First-principles data

hybrid DFT (HSE06) gives rock-salt sodium bromide a computed Eg (direct) of 5.265 eV. When it is measured, the band gap is 7.1 eV.
DFT-PBE gives MnFeGe2 (P21) (+0.8% uniaxial strain along [100]) a longest Mn bond length in the first coordination shell of 2.910 Å and an average strain perpendicular to the loading direction of -0.196 %.